First-principles data

r2SCAN meta-GGA predicts that Lu2Cu2Sn (P4/mbm, tetragonal) has a rigidity modulus of 44 GPa and an E-modulus of 114 GPa. r2SCAN meta-GGA predicts that cubic cobaltosic oxide has a maximum atomic magnetic moment μ_max of 2.34 μ_B, a net magnetization of 0.00 T and an E(lowest non-FM order) − E(FM) of -22 meV per magnetic atom. As measured, Co3O4 (Fd-3m) has an ordered moment of 3.26 μB (spinel, powder, for Co, 4.2 K, neutron diffraction).